Calculated properties

According to DFT-r2SCAN, NaBaCuSe₂ in Fddd, #70 has a heat of formation of -1.27 eV atom⁻¹. According to DFT-r2SCAN, AgNb₂Se₄ in Pnnm, #58 has an average volume per atom of 21.9 Å3/atom. According to DFT-r2SCAN, CsCl-type VRu (spin polarization neglected) has an average volume per atom of 13.3 Å3/atom. In the lab, VRu (Pm-3m) shows a volume of 13.37 Å³/atom (diffraction). According to DFT-HSE06, Ca₂As₂O₇ (calcium pyroarsenate) in P1̄, #2 has a theoretical energy band gap of 5.54 eV. At the DFT-r2SCAN level, Mo₆Cd₇C₄O₄ in P3̄m1, #164 shows a theoretical energy band gap of 0.00 eV. At the DFT-r2SCAN level, PtAlSi in Cmce, #64 shows an average volume per atom of 15.8 Å3/atom. At the DFT-r2SCAN level, the point defect Hᵢ in La₃Co in Pnma, #62 shows a binding energy of a single interstitial H atom of 0.91 eV, a relaxation volume of one H interstitial of 1.7 Å3 and a Δμ_tot of the cell upon incorporation of a single H atom of 0.55 μ_B. At the r²SCAN+rVV10 level, PbCd₂Zn₄In₈Se₂₀ in P1, #1 shows an average volume per atom of 27.3 Å3/atom. At the DFT-r2SCAN level, Cs₂WO₄ (cesium tungstate) in Pnma, #62 shows a theoretical minimum direct band gap of 5.52 eV. At the DFT-r2SCAN level, chalcopyrite GaAlAs₂ in I4̄2d, #122 shows a bulk elastic modulus of 74 GPa. According to DFT-r2SCAN, the Zr₅C₃S₂ (011̄8) surface in R3̄m, #166 has a surface energy σ of 1.97 J/m^2. According to DFT-HSE06, Be₈Hg₂Po₇Te₃ in P1, #1 has a theoretical energy band gap of 1.98 eV. At the r²SCAN+U level, NaLaCo₂O₅ in P2₁2₁2₁, #19 shows a net magnetization of 0.00 Bohr magnetons per atom. At the r²SCAN+rVV10 level, LiTlIn2Se4 in R-3m shows a ρ of 6.56 g/cm^3, an energy relative to competing phases of 26 meV per atom and a cohesion energy of 3.33 eV atom⁻¹. According to DFT-r2SCAN, Sr₂Fe₃CuAs₄ in P4₂/mcm, #132 has an average volume per atom of 20.0 Å3/atom. According to DFT-r2SCAN, WAl₂C₃ in Cmc2₁, #36 has a ρ of 6.10 g/cm^3, an energy relative to competing phases of 251 meV per atom and a cohesion energy of 6.27 eV atom⁻¹. According to DFT-r2SCAN, a (201) slab of TaO (tantalum monoxide) in C2/m, #12 has a surface energy σ of 1.40 J/m^2. According to r²SCAN+U, Ba₃Ni₂PtO₉ in Pnma, #62 has a net magnetization of 0.00 Bohr magnetons per atom. At the DFT-r2SCAN level, RbLiCeO₃ in Cmcm, #63 shows a net magnetization of 0.00 Bohr magnetons per atom. According to DFT-HSE06, ZnAl₃SnAs₅ in C222, #21 has a theoretical minimum direct band gap of 1.23 eV. According to DFT-r2SCAN, AgHfTi₂Se₆ in P3̄1m, #162 has an average volume per atom of 22.9 Å3/atom. According to DFT-r2SCAN, a (101) slab of Ba₂BiV₂O₇(PO₄) in P2₁/c, #14 has a surface energy σ of 0.59 J/m^2. At the DFT-r2SCAN level, La₂Ti₂O₇ (lanthanum dititanate) in P2₁, #4 shows a ρ of 5.76 g/cm^3, an energy relative to competing phases of -27 meV per atom and a cohesion energy of 7.01 eV atom⁻¹. When it is measured, the density is 5.78 g/cm³ (monoclinic layered perovskite, theoretical density from unit cell). At the HSE06+D3 level, Pr₂SeS₂ in Pnma, #62 (remark: 4f levels left out) shows a theoretical minimum direct band gap of 1.11 eV and a theoretical band gap in the presence of spin-orbit coupling of 1.04 eV. According to DFT-r2SCAN, Ti₃₉N₄₁ in P3̄m1, #164 has a ρ of 5.34 g/cm^3, an energy relative to competing phases of 48 meV per atom, a cohesion energy of 6.60 eV atom⁻¹ and a N(E_F) of 0.40 per eV per atom. According to DFT-r2SCAN, the MAX-phase Zr₂GaC (0001) surface has a surface energy σ of 2.02 J/m^2. According to RPBE, PbAl₄O₇ in C2/c, #15 (compare: mixture) has a V_RPBE of 14.05 Å3/atom and a RPBE formation energy of -2.536 eV atom⁻¹. According to the study of adsorption in HSE06 (starting from r²SCAN's structures), the TiNi₃Al₂ (112̄0) surface in P3̄m1, #164 has a ΔE_H* (HSE06) of -0.67 eV, a ΔE_N* (HSE06) of -1.14 eV and a difference in adsorption energies (H minus N) at the HSE06 level of 0.47 eV. According to r²SCAN+rVV10, the (110) surface of CsY2CuSe4 in Cmcm has a surface energy σ of 0.59 J/m^2. According to DFT-r2SCAN, the SrNb₄O₈ (0001) surface in P6₃/mmc, #194 has a vacuum work function of 1.92 eV. At the r²SCAN+rVV10 level, y-yttrium disilicate shows a heat of formation of -3.55 eV atom⁻¹. At the the study of doping limits (r²SCAN+rVV10, against HSE06's band edges) level, BaBi₂O₆ in P3̄1m, #162 shows an E_pin(p-type) − E_VBM of 1.25 eV and a depth of the n-type pinning level below the bottom of the conduction band of -1.03 eV.